With r²SCAN, we obtain for cubic ReSTe (space group F-43m) (+1.5% axial strain in the [110] direction) a theoretical density of 8.758 g/cm3, an average nearest-neighbour interatomic distance of 2.494 Å, a shortest Re nearest-neighbour distance of 2.329 Å, a distance from Re to its farthest first-shell neighbor of 2.332 Å and an average Poisson strain of -0.359 %.
With PET-OMat-S (machine-learned potential), we obtain for cubic intermetallic IrIn4 (space group Im-3m) a Voigt–Reuss–Hill shear modulus of 29.79 GPa, a Young's modulus E in the Hill approximation of 77.57 GPa, a C11 of 103.3 GPa, a C12 of 46.34 GPa, a C44 of 30.70 GPa and an isotropic Poisson ratio (VRH) of 0.302.
With PBEsol, we obtain for α-cristobalite-like CO2 (space group P41212) a static dielectric constant of 7.1. Experimentally, CO2 (Pa-3) has a static permittivity of 2.12 (polycrystal, 96% dense, time-domain reflectometry).
With rev-vdW-DF2, we obtain for rhombohedral C3H12GaN (space group R3m) (pressure: 2 GPa) a volume per atom of 8.1 Å³/atom. Experimentally, C3H12GaN (R3m) at ambient pressure has a volume of 9.78 Å³/atom (150 K, diffraction).
Calculations on tetragonal intermetallic RuCoCuAl (space group P4mm) (applied [001]–[110] shear of +4.5%) with rMS-RPBEl yield a total magnetic moment per atom of 0.47 μB/atom.
With LDA, we obtain for tetragonal intermetallic Pd4Ag2ZnHg (space group P4/mmm) a volume per atom of 15.0 Å³/atom.
Calculations on LuBiO2 (space group R-3m) with SCAN yield a density of states within about 0.2 eV of the Fermi energy of 0.115 states/eV per atom.
With HSE06, we obtain for Sc4SSe5 (space group C2/m) (remark: doubtful: it includes the strain energy of another functional's geometry) an enthalpy of formation of -1.90 eV atom⁻¹.
With AM05, we obtain for tetragonal intermetallic WMnFeGa (space group P4_222) a density of states within about 0.4 eV of the Fermi energy of 0.604 states/eV per atom and a relative energy vs. F-43m ordering of 46.83 meV atom⁻¹.
With HSE06+D3(BJ), we obtain for C2H4Se2 (space group Pna21) a theoretical smallest valence-to-conduction band gap at the same k-point of 2.611 eV and an orientationally averaged effective hole mass (harmonic average) of 2.087 m₀.
With PBEsol, we obtain for orthorhombic BaBi4Pb4S2Sr3 (space group Amm2) a theoretical band-gap energy of 0.00 eV.
Calculations on C2N4O4Te3 (space group C2/c) with r²SCAN yield a theoretical band-gap energy of 0.87 eV.